DFT results

r²SCAN+U predicts that LiAlV4O6 (C2/m, monoclinic) has a largest atomic moment of 2.15 μB, a magnetisation of 0.00 T and a lead of parallel spins over the best other order of -317 meV per magnetic atom.

r²SCAN predicts that Na2CoTiO4 (P2/c, monoclinic) has an energy of formation of -2.27 eV per atom.

HSE predicts that Cs2Hg6S7 (P42nm, tetragonal) has a calculated least direct gap of 1.21 eV and a calculated band gap with spin-orbit coupling of 1.20 eV. In experiments on it, the band gap is 1.63 eV (single crystal, direct, undoped) and the band gap is 1.63 eV (tetragonal).

GGA-PBE predicts that BaMg4Si3 (P4/mmm, tetragonal) has a volume of 23.0 Å³ per atom. In the lab, it shows a volume of 22.90 Å³/atom (293 K, diffraction).

GGA-PBE gives Tm3Co4Ni3B2 (C2/m, monoclinic) an energy of formation of -0.48 eV per atom.

GGA-PBE gives TmPd5In4 (R-3m) a bulk modulus of 112 GPa.

r²SCAN predicts that Sr2BC2N(CN2) (R3m, rhombohedral) has a volume of 18.1 Å³ per atom.

r²SCAN+rVV10 gives VNi8Ga (P4/m, tetragonal) a density of 9.11 g/cm³, a cohesive energy of 4.88 eV/atom and a states at Fermi level of 0.955 per eV per atom.

HSE predicts that V2MoO8 (P1, triclinic) has a calculated band gap of 3.87 eV.

GGA-PBE predicts that scandium oxide (C2/c, monoclinic) has an energy of formation of -3.45 eV per atom. When Sc2O3 (Ia-3) is measured, the formation enthalpy is -3.9523 eV/atom (298 K).

r²SCAN+rVV10 predicts that TiO(IO3)2 (Cmc21, orthorhombic) has a density of 4.66 g/cm³, an energy above competing phases of 7 meV/atom and a cohesive energy of 3.99 eV/atom.

r²SCAN predicts that Li3TiCl6 (C2/m, monoclinic) has a net moment of 0.00 μB per atom.